{"formula": "σ-Ta2Al", "sg": "P42/mnm", "xc": "r²SCAN-L", "formation enthalpy [eV/atom]": -0.28, "measured": "formation enthalpy -34.2 kJ/mol (298 K, Knudsen effusion mass spectrometry)"}
{"formula": "ω-tungsten diboride", "xc": "SCAN", "formation enthalpy [eV/atom]": -0.25}
{"formula": "2D layered perovskite caesium antimony iodide", "xc": "LAK", "formation enthalpy [eV/atom]": -0.98}
{"formula": "tetragonal Au2 Ge2 La1", "sg": "I4/mmm", "xc": "r²SCAN+rVV10", "formation enthalpy [eV/atom]": -0.65}
{"formula": "rock-salt lead(II) selenide", "xc": "rev-vdW-DF2", "formation enthalpy [eV/atom]": -0.56, "measured": "formation enthalpy -24.6 kcal/mol (298 K)"}
{"formula": "trigonal In3 Pd2", "sg": "P-3m1", "xc": "BLYP", "formation enthalpy [eV/atom]": -0.40, "measured": "formation enthalpy -276.1 kJ/mol (powder, 320 K, tin solution calorimetry)"}
{"formula": "CaFeSi2O6 hedenbergite", "xc": "LDA", "formation enthalpy [eV/atom]": -2.80, "measured": "formation enthalpy -678.9 kcal/mol (hedenbergite)"}
{"formula": "K2Si4O9", "sg": "P63/m", "xc": "PBEsol", "formation enthalpy [eV/atom]": -2.71, "measured": "K2Si4O9 (P-1): formation enthalpy -4310 kJ/mol (298 K, thermochemical tables)"}
{"formula": "titanium tin carbide MAX phase", "xc": "r²SCAN+rVV10", "formation enthalpy [eV/atom]": -0.84}
{"formula": "B2 PdAl", "xc": "optB86b-vdW", "formation enthalpy [eV/atom]": -0.87, "measured": "PdAl (phase not stated): formation enthalpy -185 kJ/mol"}
{"formula": "CsCuS6", "sg": "P-1", "xc": "PBE", "remark": "it relaxed far from the starting structure", "formation enthalpy [eV/atom]": -0.33}
{"formula": "TmZn", "sg": "Pm-3m", "xc": "RPBE", "formation enthalpy [eV/atom]": -0.35}
{"formula": "EuWO4", "sg": "I41/a", "xc": "BLYP", "formation enthalpy [eV/atom]": -2.83}
{"formula": "orthorhombic Ag8 Ge1 S6", "sg": "Pna2_1", "xc": "r²SCAN0", "formation enthalpy [eV/atom]": -0.31, "measured": "formation enthalpy -287.9 kJ/mol, or -0.1989 eV/atom (powder, 298 K, EMF with Ag4RbI5 solid electrolyte)"}
{"formula": "chalcopyrite AgFeSe2", "xc": "PBE", "formation enthalpy [eV/atom]": -0.18}
{"formula": "monoclinic Pt5 Se4", "sg": "P2_1/c", "case": "using the r²SCAN-relaxed structure", "xc": "RPA", "formation enthalpy [eV/atom]": -0.33, "measured": "formation enthalpy -63.4 kcal/mol (298 K)"}
{"formula": "orthorhombic Cd1 Eu1 Ge1 S4", "sg": "Ama2", "xc": "vdW-DF3-opt2", "formation enthalpy [eV/atom]": -1.02}
{"formula": "tetragonal perovskite barium titanium oxide", "xc": "PBE+D3", "formation enthalpy [eV/atom]": -3.19, "measured": "formation enthalpy -1659.8 kJ/mol (298 K)"}
{"formula": "monoclinic KLuW", "sg": "C2/c", "xc": "BEEF-vdW", "formation enthalpy [eV/atom]": -2.56}
{"formula": "Bi7O5F11", "sg": "C2", "xc": "LAK", "formation enthalpy [eV/atom]": -2.29}
{"formula": "Heusler Ni2TiSn", "xc": "r²SCAN+D4", "formation enthalpy [eV/atom]": -0.45, "measured": "formation enthalpy -187 kJ/mol (298 K, direct reaction calorimetry)"}
{"formula": "tetragonal thulium nickel borocarbide", "sg": "I4/mmm", "xc": "HSE06+D3", "formation enthalpy [eV/atom]": -0.56}
{"formula": "Sm4GaSbS9", "sg": "Aea2", "xc": "optB86b-vdW", "formation enthalpy [eV/atom]": -1.66}
{"formula": "C15 LuRh2", "sg": "Fd-3m", "xc": "vdW-DF2", "formation enthalpy [eV/atom]": -0.75}
{"formula": "orthorhombic Ba1 O5 Y2 Zn1", "sg": "Pnma", "xc": "PBE+D3", "formation enthalpy [eV/atom]": -2.97}
{"formula": "tetragonal vanadyl molybdate", "sg": "P4/n", "xc": "HSEsol", "formation enthalpy [eV/atom]": -2.23}
{"formula": "Sr2SnS3F2", "sg": "Pnma", "xc": "rev-vdW-DF2", "formation enthalpy [eV/atom]": -2.31}
{"formula": "CaZn2N2", "sg": "P-3m1", "xc": "PBE0", "formation enthalpy [eV/atom]": -0.41}
{"formula": "tetragonal In1 P1 S4", "sg": "I-4", "xc": "PBE", "formation enthalpy [eV/atom]": -0.38}
{"formula": "tetragonal AGS", "xc": "HSEsol", "formation enthalpy [eV/atom]": -0.64, "measured": "formation enthalpy -302.8 kJ/mol (298 K, EMF)"}
{"formula": "C14 ScOs2", "xc": "vdW-DF3-opt2", "formation enthalpy [eV/atom]": -0.38}
{"formula": "celestine (SrSO4)", "sg": "Pnma", "xc": "B3LYP", "formation enthalpy [eV/atom]": -2.31, "measured": "formation enthalpy -1453.1 kJ/mol (298 K)"}